{"compound": "LiNa3Se2", "space_group": "P-4m2", "method": "DD-PBE0", "calculated lowest direct band-gap energy E_dir [eV]": 3.848}
{"compound": "AlLiO4Zn2", "space_group": "I-42m", "method": "PET-MAD-S 1.6 (machine-learned potential)", "c44 [GPa]": 82.67, "Poisson's ratio (Voigt–Reuss–Hill average)": 0.322, "polycrystalline P-wave velocity [km s⁻¹]": 6.609, "shear sound speed (polycrystalline) [km s⁻¹]": 3.389, "Debye temperature from elastic constants [K]": 509.5}
{"compound": "Ti2CSb", "space_group": "P63/mmc", "method": "LAK", "calculated band-gap energy [eV]": 0.00}
{"compound": "Ag2BaS4Si", "space_group": "I222", "system": "fixed BaAg2SiSe4 cell", "method": "DFT-HSE06", "calculated lowest direct band-gap energy E_dir [eV]": 2.580, "observed": "unstrained Ag2BaS4Si (I-42m): smallest direct gap 2.7 eV (powder, diffuse reflectance)"}